Computed values

CsBiN (C2/m), P substituting for N, 1 in 8 | HSE06 hybrid DFT | DOS within ~0.4 eV of E<sub>F</sub> 0.388 states/eV per atom
MnCo2Ru3 (Amm2) | GGA-PBEsol | average nearest-neighbor distance around Co (CN = 12) 2.553 Å
CdIn4As4Se (R3m), S substituting for As (site 1 of 4), 1 in 16 | r2SCAN meta-GGA (remark: doubtful) | substitution energy E<sub>sub</sub> -0.20 eV
Ag<sub>2</sub>InGaO<sub>4</sub> (P-3m1), P<sub>O</sub> center (next to 1 Ag and 3 Ga), substituted fraction x = 1/16 | r2SCAN meta-GGA | net spin magnetisation per cell 0.999 Bohr magnetons | largest atomic spin magnetic moment 0.272 Bohr magnetons
CsRbTe<sub>3</sub> (Cmc2<sub>1</sub>), (110) facet, 6.8 Å thick film | GGA-PBEsol | E<sub>vac</sub> − E<sub>CBM</sub> 2.91 eV
AlB2-type ScZn<sub>2</sub> | DFT-LDA | DOS within ~0.4 eV of E<sub>F</sub> 0.681 states/eV per atom
In<sub>2</sub>Al<sub>2</sub>PSb<sub>3</sub> (Cm) | HSE06 hybrid DFT | unit-cell edge length a 14.53 Å | lattice constant b 4.381 Å | unit cell dimension c 7.553 Å | density 4.767 g cm⁻³ | average nearest-neighbor distance ⟨d<sub>NN</sub>⟩ 2.568 Å | angle between the a and c axes of the conventional cell 99.80 °
Si<sub>2</sub>GeSn (Fmm2), (010) facet, slab thickness 14.5 Å, H-passivated | mTASK | ionization potential 4.15 eV
Ir3Co (I4/mmm), (100) surface, 7.5 Å film | DFT-LDA (remark: doubtful: it includes the strain energy of another functional's geometry) | γ<sub>surf</sub> 3.80 J/m2
triclinic CaSi<sub>2</sub>O<sub>5</sub> | MS1 | calculated largest E<sub>g</sub> near the Fermi energy 5.800 eV | calculated occupied-unoccupied gap 5.800 eV
CsVI3 (P63/mmc), (10-10) surface, 20.7 Å film | GGA-PBEsol (remark: not the ground state) | net spin moment 0.60 μ_B/atom
TiTaNbCo9 (Amm2), neutral Co vacancy (next to 8 Co, 1 Nb, 1 Ta and 2 Ti), 24-atom cell, from the pure elements | HSE06 hybrid DFT (remark: doubtful: it includes the strain energy of another functional's geometry) | formation enthalpy 2.17 eV
Ga<sub>3</sub>PSb<sub>2</sub> (P3m1) | PET-OMat-S (machine-learned potential) | heat of formation -0.17 eV atom⁻¹
In3Ga5Sb8 (Pmm2) | r2SCAN meta-GGA | unit-cell edge length a 4.475 Å | lattice constant b 8.951 Å | unit cell dimension c 12.46 Å
Sc4PdGa3 (P4/mmm), neutral Pd-on-Sc antisite (8-fold site), 32-atom cell, from the pure elements | TM (remark: doubtful: it includes the strain energy of another functional's geometry) | formation enthalpy 0.27 eV
SnSi<sub>3</sub> (P3m1) | r2SCAN meta-GGA | unit-cell edge length a 4.029 Å | unit cell dimension c 13.38 Å
AlB<sub>2</sub>N<sub>3</sub> (P6<sub>3</sub>/mcm) | r2SCAN+rVV10 | heat of formation -1.16 eV atom⁻¹
delta-elemental chromium, Hf<sub>Cr</sub> center (14-fold site), substituted fraction x = 1/32 | r2SCAN meta-GGA | unit-cell edge length a 4.546 Å | ⟨d<sub>NN</sub>⟩ (dopant site, 14-fold coordination) 2.709 Å | relative change in volume per atom 2.524 %
CaLa2Ag5Au (Amm2) | r2SCAN meta-GGA | average nearest-neighbor distance around Au (CN = 3) 2.796 Å
TaNb<sub>6</sub>Ru<sub>7</sub> (C2/m), (110) facet, 8.5 Å thick film | GGA-PBEsol | γ<sub>surf</sub> 2.87 J/m2
Cu<sub>3</sub>AsS<sub>4</sub> (P-43m), Li<sub>Cu</sub> center, substituted fraction x = 1/12 | r2SCAN meta-GGA | DOS within ~0.4 eV of E<sub>F</sub> 0.332 states/eV per atom
CaNi<sub>2</sub>Cu<sub>4</sub> (I4/mmm) | HSE06 hybrid DFT | DOS within ~0.4 eV of E<sub>F</sub> 0.345 states/eV per atom
YRuSi (P4/nmm), Ti substituting for Ru, 1 in 8 | optB86b-vdW (remark: doubtful: it includes the strain energy of another functional's geometry) | substitution energy E<sub>sub</sub> 1.03 eV
Na3ScF6 (P21/c) | PET-MAD-S 1.6 (machine-learned potential) | volume 12.9 Å³/atom; vs experimental value: volume = 13.20 Å³/atom (diffraction)
zircon-type ytterbium vanadate, (100) facet, 10.5 Å thick film | DFT-LDA (remark: doubtful) | WF 7.35 eV
Ti<sub>3</sub>HfCN<sub>3</sub> (Pm-3m), Va<sub>N</sub><sup>×</sup> center, 32-atom supercell, referenced to the pure elements | SevenNet-0 (machine-learned potential) | formation enthalpy 3.30 eV
Sc4C3 (I-43d), Sb substituting for C, 1 in 12 | DFT-LDA (remark: doubtful: it includes the strain energy of another functional's geometry) | substitution energy E<sub>sub</sub> 2.32 eV
MgAg<sub>2</sub>TiS<sub>4</sub> (I-4) | GGA-PBEsol | elastic stiffness constant C<sub>33</sub> 75.64 GPa | elastic stiffness constant C<sub>44</sub> 13.90 GPa | Poisson's ratio ν<sub>H</sub> in the Hill approximation 0.415 | longitudinal wave speed c<sub>L</sub> in a polycrystal 4.551 km s⁻¹ | polycrystalline shear wave velocity 1.730 km s⁻¹ | Debye temperature (elastic) 208.6 K
K<sub>2</sub>NaRhH<sub>6</sub> (P-3m1), Ba<sub>K</sub> center, substituted fraction x = 1/12 | r2SCAN meta-GGA (remark: doubtful) | net spin magnetisation per cell 0.333 Bohr magnetons | largest atomic spin magnetic moment 0.027 Bohr magnetons
RbAlPH (P6<sub>3</sub>mc), (11-20) facet, 5.9 Å thick film | WC | ionization potential 3.16 eV
Rh<sub>4</sub>Ni<sub>3</sub>Ge (I4/mmm), (100) facet, 7.6 Å thick film | r2SCAN meta-GGA (remark: doubtful) | WF 4.88 eV
TiCoGe (P6<sub>3</sub>mc), (10-10) facet, 3.4 Å thick film | r2SCAN meta-GGA | WF 4.52 eV